DFT results

| Crystal | Space group | Case | Method | Remark | Calculated band gap [eV] | experiment |
|---|---|---|---|---|---|---|
| CuGaSSe | P3m1 | -1% biaxial strain parallel to (112̄0) | DFT-PBE | - | 0.0 | unstrained CuGaSSe (I-42d): optical gap = 1.92 eV (absorption) |
| PtAgCuAl | Pmmm | +2% biaxial strain in the (001) plane | DFT-PBEsol | - | 0.0 | - |
| anti-Ruddlesden–Popper Ca4As2O | I4/mmm | - | PBE+D3 | - | 1.2 | - |
| MgZn₂O₃ | Cmc2₁ | - | PBEsol+D3(BJ) | - | 1.4 | MgZn2O3 (alloy, P63mc): band gap = 3.99 eV (film, optical transmission) |
| SnPtTe4 | P-3m1 | - | DFT-HSE06 | - | 0.0 | - |
| InGaPAs | R3m | - | HSE06@PBE | - | 0.7 | - |
| ordered In₀.₅Ga₀.₅N | P3m1 | constrained to the InScN₂ lattice | PBE0 | - | 1.7 | In0.5Ga0.5N (alloy, wurtzite, P63mc): band gap = 1.75 eV (film, 295 K, optical absorption) |
| copper indium oxide | P6̄m2 | constrained to the CuScO₂ lattice | DFT-PBEsol | - | 0.0 | - |
| NaAg₂Br₂I | P3m1 | +2% biaxial strain parallel to (112̄0) | DFT-PBE | - | 1.5 | - |
| InFe₂GaO₆ | P3̄m1 | ferromagnetically ordered | PBE+U | - | 0.6 | - |
| ordered SrCl₀.₄Br₁.₆ | P4/n | - | r2SCAN+rVV10 | - | 5.1 | - |
| HfNbW₂Mo₄ | P4/mmm | - | AM05 | - | 0.0 | - |
| CdHgSeTe | P3m1 | - | DFT-HSE06 | - | 0.3 | - |
| tetragonal barium peroxide | I4/mmm | -1.5% uniaxial deformation along [110] | HSE06@PBE | - | 3.9 | - |
| KO₃Br | R3m | shear strain of +4.5% between the [0001] and [112̄0] directions | GW (G0W0@PBE) | doubtful: the step to a band edge, which was taken from another method's bands, may not hold here | 6.1 | - |
| CrMoN₂ | P6₃/mmc | - | AM05 | doubtful | 0.0 | - |
| PdNi₃GeSi₃ | Pm | - | DFT (LDA) | - | 0.0 | - |
| Al₂Ir | P4/mmm | - | DFT-PBE | - | 0.0 | - |
| RuCoAl₂ | P4/mmm | P4/mmm configuration, 67% heteroatomic pairs | DFT-PBEsol | - | 0.0 | - |
| ThNi₂Ge₂ | I4/mmm | (001) biaxial strain, ε_∥ = +1.5%, ε_⊥ = 0 | DFT-r2SCAN | - | 0.0 | - |
| ZrSi₅C₃Ge₃ | Pm | under an applied pressure of 8 GPa | DFT-PBEsol | - | 0.0 | - |
| Na₆AsPS₄Se₄ | P1 | -0.5% biaxial strain parallel to (001) | PBE+D3(BJ) | - | 1.0 | - |
| Ti₃Bi | P6₃/mmc | +2% biaxial strain parallel to (0001) | DFT-PBE | - | 0.0 | unstrained Ti3Bi (phase not stated): band gap = 0 eV (a metal, no gap) |
| NbGe2Sb | P3m1 | on the lattice of VGe2Sb | rSCAN | - | 0.0 | - |